First-principles data

- Ti (space group Fm-3m): DFT-PBEsol (remark: doubtful) electron-phonon coupling constant λ 1.187; vs experiment: Ti (P63/mmc): electron–phonon coupling constant = 0.38 (empirical, from tunnelling, Tc and specific heat)
- fcc palladium, pressurized to 4 GPa: DFT-PBEsol electron-phonon coupling constant λ 0.331, electrons' mean free path at 300 K 8.012 nm
- ruthenium monoaluminide (space group Pm3̄m), in the RuSi lattice: DFT-PBEsol electron-phonon coupling constant λ 0.337, electrons' mean free path at 300 K 10.62 nm
- indium(II) telluride-II, pressurized to 6 GPa: DFT-r2SCAN electron-phonon coupling constant λ 0.513, electrons' mean free path at 300 K 9.279 nm; vs experiment: InTe (Fm-3m) at ambient pressure: electron–phonon coupling constant = 0.78 (polycrystal, by McMillan's formula, McMillan equation from Tc and calorimetric Debye temperature)
- MoPt (space group Pmma), +1.5% biaxial strain parallel to (010): DFT-PBEsol electron-phonon coupling constant λ 0.541, electrons' mean free path at 300 K 5.398 nm
- γ-TiCu (space group P4/nmm), -1.2% biaxial strain in the (110) plane: DFT-r2SCAN electron-phonon coupling constant λ 0.293, electrons' mean free path at 300 K 6.719 nm
- AlB2-type MgB2 (space group P6/mmm), -2.4% biaxial strain in the (11-20) plane: DFT-PBEsol (remark: doubtful) electron-phonon coupling constant λ 0.553; vs experiment: unstrained MgB2 (P6/mmm): electron–phonon coupling constant = 0.89 (polycrystal, 87.7% dense, by McMillan's formula, McMillan formula with Tc = 39 K)
- fcc calcium metal: DFT-r2SCAN electron-phonon coupling constant λ 0.124, electrons' mean free path at 300 K 24.59 nm